PBE+D3(BJ) gives PdPtSe2 in C2/m, no. 12 a D_calc of 10.01 g/cc, a mean NN distance of 2.439 Å, an a-axis lattice constant of 12.74 Å, a b lattice parameter of 3.743 Å, a cell length c of 6.486 Å and a cell angle beta (conventional cell) of 99.66 degrees.

LDA predicts that Ga3BSb4 in R3m has a D_calc of 5.829 g/cc, a mean NN distance of 2.483 Å, an a-axis lattice constant of 4.133 Å, a cell length c of 40.84 Å and an average nearest-neighbor distance at the 4-coordinate B site of 2.424 Å.

PBEsol gives BaCuSnS4 in I4mm a D_calc of 4.612 g/cc, a mean NN distance of 2.581 Å, an a-axis lattice constant of 4.573 Å, a cell length c of 15.42 Å and an average nearest-neighbor distance at the 2-coordinate S site of 2.489 Å.

PBE predicts that BeBi3PS4 in P-43m, no. 215 has a D_calc of 5.896 g/cc, a mean NN distance of 2.429 Å, an a-axis lattice constant of 6.073 Å and an average nearest-neighbor distance at the 6-coordinate Bi site of 2.933 Å.

In experiments on NiTiSb (F-43m), a = 5.878 Å (diffraction). PBEsol predicts that half-Heusler NiTiSb has a D_calc of 7.491 g/cc, a mean NN distance of 2.543 Å, an a-axis lattice constant of 5.872 Å and an average nearest-neighbor distance at the 4-coordinate Ti site of 2.543 Å.

r2SCAN gives W2TiVS8 in Cmm2 a D_calc of 5.376 g/cc, a mean NN distance of 2.322 Å, an a-axis lattice constant of 8.173 Å, a b lattice parameter of 8.211 Å, a cell length c of 6.655 Å and an average nearest-neighbor distance at the 3-coordinate S site of 2.386 Å.

PBEsol predicts that Nb2Se5 in I4/mmm, no. 139 has a D_calc of 3.530 g/cc, a mean NN distance of 2.431 Å, an a-axis lattice constant of 6.761 Å, a cell length c of 11.95 Å and an average nearest-neighbor distance at the 2-coordinate Se site of 2.449 Å.

r2SCAN gives V2NbTa2C5 in Imm2, no. 44 a D_calc of 9.874 g/cc, a mean NN distance of 2.140 Å, an a-axis lattice constant of 3.090 Å, a b lattice parameter of 4.381 Å, a cell length c of 15.32 Å and an average nearest-neighbor distance at the 6-coordinate V site of 2.147 Å.